Simulation summary

Compound  Symmetry  System  Theory  Remark  Result  measured
Cs2AuBi  Cmcm  +1.5% biaxial strain in the (100) plane  HSE  -  longest distance from Bi to its first shell of neighbours 2.754 Å; strain normal to the (100) plane -0.661 %  -
Ta2Co2SiGe  Pm  -  GGA-PBEsol  -  formation energy -0.2 eV per atom  -
ordered MoS1.5Te0.5  -  freestanding sheet  HSEsol  doubtful  electron affinity 4.4 eV  -
Sc3Y2Ga2N7  R3m  -1.2% biaxial strain in the (0001) plane  GGA-PBEsol  -  hole mass (harmonic mean over directions) 0.616 m_e; energy relative to the unstrained cell 4.886 meV/atom; mean in-plane stress, positive in tension -5.566 GPa  -
Y2Sn3Si2  C2/m  -  HSE  -  computed band gap 0.0 eV  -
MoWRu2Ni4Si10  C2  -  r²SCAN  -  mean distance from the Mo site to its 4 nearest neighbours 2.437 Å  -
Zn2GeSiP4  I-4  -  HSE  -  computed smallest direct gap 2.098 eV; hole mass (harmonic mean over directions) 0.315 m_e  -
CaPt3Si2  P6/mmm  on the lattice of CaNi3Si2  GGA-PBEsol  -  elastic constant C33 748.0 GPa; elastic constant C44 152.2 GPa; Poisson's ratio (Hill average) 0.334; longitudinal speed of sound in a polycrystal 6.693 km/s; transverse speed of sound in a polycrystal 3.341 km/s; elastic Debye temperature 466.8 K  -
HgPt5Pd2  I4/mmm  -  MACE-MPA-0 (machine-learned potential)  -  shear modulus (Hill average) 49.11 GPa; Young's modulus (Hill average) 135.5 GPa; elastic constant C11 228.4 GPa; elastic constant C12 167.6 GPa; elastic constant C13 169.3 GPa; elastic constant C33 226.3 GPa  -
Mg4SnSe5  R-3m  +1.12% shear strain between [0001] and [11-20]  r2SCAN+D3(BJ)  -  computed band gap 1.2 eV  -
Pd6AuLi  P4/mmm  -  PET-MAD-S 1.6 (machine-learned potential)  without LO-TO splitting  highest zone-center phonon frequency 361 cm⁻¹  -
Cd2PtSSe2  P-3m1  -  r²SCAN  -  density of states within about 0.2 eV of the Fermi level 0.325 states/eV per atom  -
antiperovskite Co4N  -  -  WC  -  net magnetic moment 1.2 μB per atom  -
HgSnSeTe  P6_3mc  at 1.5 GPa  rev-vdW-DF2  -  reflectance at 589 nm 40.77 %; refractive index at 589 nm 3.894; extinction coefficient at 589 nm 1.532; refractive index at 193 nm 1.159; extinction coefficient at 193 nm 1.942  -
InGaAs2  R-3m  -  r²SCAN  -  lattice constant a 3.896 Å; lattice constant c 19.09 Å; density 6.639 g/cm³; mean distance to the nearest neighbour 2.717 Å; shortest distance from As to its first shell of neighbours 2.677 Å; longest distance from As to its first shell of neighbours 2.837 Å  -
Pd3Au2Ga2  C2/m  -1% uniaxial strain along [001]  GGA-PBEsol  -  computed band gap 0.0 eV  -
ScFeCo  Imma  -  r²SCAN  -  lattice constant a 5.006 Å; lattice constant b 5.022 Å; density 6.212 g/cm³; mean distance to the nearest neighbour 2.575 Å  -
Sr2Cu2Al  R-3m  -1.2% biaxial strain in the (0001) plane  optB88-vdW  -  computed band gap 0.0 eV  -
Hf2TiV2Se10  P-3m1  -  HISS  -  net magnetic moment 0.2 μB per atom  -
V2CrRh9  P4/mmm  -  MACE-MPA-0 (machine-learned potential)  -  formation energy -0.3 eV per atom  -
C10H10Br4  P2_1/c  at 6 GPa  HISS  -  computed smallest direct gap 3.989 eV  -
ordered In0.75Al0.25B2  P6/mmm  -  PET-MAD-S 1.6 (machine-learned potential)  -  bulk modulus 152 GPa  -
ZnSe  R3m  -  r²SCAN  -  bulk modulus 65 GPa  ZnSe (zincblende, F-43m): bulk modulus 62.4 GPa
ScAlN2  R-3m  -  TPSS  -  formation energy -1.6 eV per atom  -
Hg2Mg3Te5  R3m  -  HSE  -  computed band gap 1.2 eV  -
perovskite YScO3  -  +0.5% uniaxial strain along [100]  GGA-PBEsol  -  volume 12 Å³ per atom  -
Ag2B2SSe3  C2  C2 order with 33% unlike pairs  r²SCAN  -  formation energy -0.2 eV per atom  -
SrMg2La  Fm-3m  -  LDA  -  density of states within about 0.2 eV of the Fermi level 1.097 states/eV per atom; mean Fermi velocity 2.972 10⁵ m/s  -
CsCl-type MnPd  -  -2.4% biaxial strain in the (001) plane  WC  not the ground state; doubtful  energy relative to the unstrained cell -2.842 meV/atom  -
ordered Cs0.5Na1.5S  P-4m2  -  SevenNet-0 (machine-learned potential)  -  lowest optical phonon at the zone centre (negative if imaginary) -54.76 cm⁻¹  -
RuAgPtNiAl4  Pmmm  -  r²SCAN  -  density of states within about 0.2 eV of the Fermi level 0.274 states/eV per atom  -
L12 VPt3  -  -  MACE-MPA-0 (machine-learned potential)  -  formation energy -0.4 eV per atom  VPt3 (I4/mmm): formation enthalpy -110 kJ/mol, or -0.284 eV/atom (direct synthesis calorimetry at 1473 K)